With DFT (r2SCAN), we obtain for In<sub>2</sub>TiF<sub>6</sub> (C2/m) (under +4.5% shear between [001] and [010]) (remark: doubtful: it relaxed to a cell whose proportions differ from the given one's by over 8%) a calculated electronic band gap of 1.67 eV.

With rVV10, we obtain for Bi₂SSeTe (P2₁/m) a calculated electronic band gap of 0.18 eV.

With r2SCAN+rVV10, we obtain for Mo<sub>2</sub>SSe<sub>2</sub>Te (P3m1) a mean atomic volume of 21.1 Å^3/atom.

With AM05, we obtain for GaAs (P6<sub>3</sub>/mmc) (remark: doubtful) an average electron speed at the Fermi level of 8.737 10⁵ m/s.

With DFT (PBEsol), we obtain for Ag<sub>3</sub>CuAl<sub>2</sub> (P3m1) a near-Fermi-level density of states (DOS, window half-width ≈ 0.2 eV) of 0.270 states/eV per atom.

With DFT (PBEsol), we obtain for K2InScS4 (P-3m1) a second-order elastic constant C<sub>13</sub> of 26.73 GPa, a second-order elastic constant C<sub>33</sub> of 89.97 GPa, a second-order elastic constant C<sub>44</sub> of 26.95 GPa, a ν (Hill average) of 0.258, a longitudinal sound velocity v<sub>l</sub> (polycrystalline) of 5.186 km s⁻¹ and a polycrystalline transverse sound velocity of 2.964 km s⁻¹.

Calculations on TiPd2In (Fm-3m) with DFT (PBEsol) yield a bulk modulus K of 163 GPa.

With hybrid DFT (HSE06), we obtain for SnPb<sub>3</sub>Se<sub>3</sub>Te (R3m) a calculated electronic band gap of 1.39 eV.

With MACE-MPA-0 (machine-learned potential), we obtain for NbSi (Pnma) a mean atomic volume of 15.3 Å^3/atom.

With CHGNet 0.3.0 (machine-learned potential), we obtain for Nb3Ru (Fm-3m) (at 5 GPa) a lowest optical phonon frequency at Γ (imaginary shown as negative) of 67.61 cm⁻¹.

As measured, P (Cmce) has a volume of 19.03 Å³/atom (293 K, diffraction). With HSE06+D3(BJ), we obtain for P (P2/m) a mean atomic volume of 18.0 Å^3/atom.

Calculations on Hg<sub>6</sub>SeTe<sub>5</sub> (P-4m2) with DFT (PBEsol) yield a cell parameter a of 4.577 Å, a unit-cell parameter c of 19.21 Å, a D<sub>calc</sub> of 7.924 g/cm3 and an average nearest-neighbor distance ⟨d<sub>NN</sub>⟩ of 2.783 Å.